{"compound": "TmMn₂Sn₂", "space_group": "#139", "method": "PBEsol", "remark": "doubtful", "electronic density of states near the Fermi level (within about 0.2 eV) [states/eV per atom]": 2.606}
{"compound": "hcp Pd", "space_group": "#194", "method": "EAM (force field)", "ΔE vs. BCC [meV atom⁻¹]": -22.80}
{"compound": "SrInAlSe₄", "space_group": "#125", "method": "MACE-MPA-0 (machine-learned potential)", "lowest zone-center optical phonon frequency (negative if imaginary) [1/cm]": 40.67}
{"compound": "BaCaBiBr", "space_group": "R-3m", "system": "-4.5% uniaxial strain along [1-100]", "method": "PET-OMAD-S (machine-learned potential)", "strain energy [meV atom⁻¹]": 6.109, "uniaxial stress (+ tensile, − compressive) [GPa]": -1.147}
{"compound": "Co₇Au₂", "space_group": "#162", "method": "vdW-DF-cx", "remark": "doubtful: it includes the strain energy of another functional's geometry", "ΔEf [eV atom⁻¹]": 0.22}
{"compound": "TiCoGe", "space_group": "#62", "method": "N12", "remark": "doubtful: it includes the strain energy of another functional's geometry", "ΔEf [eV atom⁻¹]": -0.79}
{"compound": "TiO", "space_group": "P-62m", "system": "+1.5% biaxial strain in the (0001) plane", "experiment": "unstrained TiO (Fm-3m): volume 9.11 Å³/atom (diffraction)", "method": "PET-OMat-S (machine-learned potential)", "mean atomic volume [Å^3/atom]": 10.7}
{"compound": "CdGeBi₂", "space_group": "#122", "method": "LDA", "computed band gap [eV]": 0.00}
{"compound": "YInPbCl₆", "space_group": "#149", "method": "SevenNet-0 (machine-learned potential)", "lowest zone-center optical phonon frequency (negative if imaginary) [1/cm]": 19.97}
{"compound": "SrCaP4O8", "space_group": "Cm", "method": "LDA", "computed band gap [eV]": 3.27}
{"compound": "CI₄", "space_group": "#121", "method": "r2SCAN", "direction-averaged hole mass mh (harmonic mean) [m_e]": 1.377}
{"compound": "PbGe₂SSe₂", "space_group": "#44", "system": "under 2 GPa pressure", "method": "LAK", "threshold energy for strong absorption (10 per micrometer) [eV]": 1.663, "reflectivity at 589 nm [%]": 44.60, "optical constant n at 589 nm": 4.393, "Im(ñ) at 589 nm": 1.623, "optical constant n at 193 nm": 1.160, "Im(ñ) at 193 nm": 2.064}
{"compound": "SnO", "space_group": "#31", "method": "HSE06+D3(BJ)", "remark": "doubtful", "direction-averaged hole mass mh (harmonic mean) [m_e]": 0.663}
{"compound": "Nb4W2Si3Ge", "space_group": "Immm", "method": "PET-MAD-S 1.6 (machine-learned potential)", "G_Hill [GPa]": 109.2, "Hill Young's modulus EH [GPa]": 275.9, "maximum zone-centre vibrational frequency of the computational cell [1/cm]": 447.6, "total-energy difference E − E(ordered Amm2) [meV atom⁻¹]": -0.906, "Poisson's ratio (Voigt–Reuss–Hill average)": 0.264, "longitudinal acoustic velocity (polycrystalline average) [km s⁻¹]": 5.936}
{"compound": "InAl₇N₂As₆", "space_group": "#25", "method": "PBEsol", "mean atomic volume [Å^3/atom]": 19.6}
{"compound": "Pd2GeS6", "space_group": "C2/m", "method": "rev-vdW-DF2", "electron band mass [m_e]": 0.73}
{"compound": "ZrTaCSn", "space_group": "#156", "system": "P3m1 ordering, 33% unlike pairs", "method": "r2SCAN", "electronic density of states near the Fermi level (within about 0.4 eV) [states/eV per atom]": 0.466}
{"compound": "scheelite-type CaMoO₄", "system": "(100) biaxial strain, ε = +1.6%", "method": "HSE06", "electron band mass [m_e]": 2.26}
{"compound": "Mn2RuAuSb2", "space_group": "P-4m2", "system": "+1% uniaxial strain along [110]", "method": "rMS-RPBEl", "total magnetic moment per atom [Bohr magnetons per atom]": 1.29}
{"compound": "Pb₂SnZnS₄", "space_group": "#123", "method": "PET-MAD-S 1.6 (machine-learned potential)", "c44 [GPa]": 13.57, "Poisson's ratio (Voigt–Reuss–Hill average)": 0.302, "longitudinal acoustic velocity (polycrystalline average) [km s⁻¹]": 3.679, "polycrystalline shear wave velocity [km s⁻¹]": 1.958, "elastic-constant Debye temperature TD [K]": 225.0}
{"compound": "Rb2LiMnH6", "space_group": "P-3m1", "method": "PET-OMat-S (machine-learned potential)", "ΔEf [eV atom⁻¹]": -0.22}
{"compound": "CdScAlSe2Te2", "space_group": "C2", "method": "PBE0-1/3", "computed minimum direct band gap [eV]": 3.546}
{"compound": "inverse Heusler Fe2CoSi", "space_group": "F-43m", "system": "+1% biaxial strain in the (001) plane", "method": "PBEsol", "mean atomic volume [Å^3/atom]": 10.7}
{"compound": "CoNiCu₉Al", "space_group": "#156", "method": "PET-OMat-S (machine-learned potential)", "remark": "without LO-TO splitting", "highest phonon wavenumber at q = 0 (without LO–TO splitting) [1/cm]": 301}
{"compound": "Zr₃Bi₂Sb", "space_group": "#63", "method": "r2SCAN", "ΔEf [eV atom⁻¹]": -0.61}
{"compound": "Pt₃AuSn₈", "space_group": "#148", "system": "under 1.5 GPa pressure", "method": "mBEEF", "electronic density of states near the Fermi level (within about 0.4 eV) [states/eV per atom]": 0.473}
{"compound": "post-perovskite Fe₂O₃", "space_group": "#63", "experiment": "Fe2O3 (R-3c): volume 10.06 Å³/atom (diffraction)", "method": "PET-OMat-S (machine-learned potential)", "mean atomic volume [Å^3/atom]": 9.9}
{"compound": "W₂Mo₂S₂Te₅Se", "space_group": "#8", "system": "(001) biaxial strain, ε = +3%", "method": "HSE06+D3", "longest W bond length in the first coordination shell [angstrom]": 2.727, "strain perpendicular to the (001) plane [%]": -2.049}
{"compound": "Ba₅YC₆", "space_group": "#12", "method": "PBEsol", "electronic density of states near the Fermi level (within about 0.4 eV) [states/eV per atom]": 1.139}
{"compound": "Sc₄C₃", "space_group": "#220", "system": "-2.4% (110) biaxial strain, out-of-plane dimension fixed", "method": "r2SCAN", "strain energy [meV atom⁻¹]": 15.28, "average in-plane normal stress (+ tensile, − compressive) [GPa]": -7.871}
{"compound": "In₄NSb₃", "space_group": "#121", "method": "PBEsol", "c44 [GPa]": 26.92, "Poisson's ratio (Voigt–Reuss–Hill average)": 0.330, "longitudinal acoustic velocity (polycrystalline average) [km s⁻¹]": 3.700, "polycrystalline shear wave velocity [km s⁻¹]": 1.862, "elastic-constant Debye temperature TD [K]": 203.6}
{"compound": "Ni₅S", "space_group": "#12", "method": "HSE06", "remark": "doubtful: a missing or small moment may come from starting with too little spin, or none", "lowest zone-center optical phonon frequency (negative if imaginary) [1/cm]": -137.7}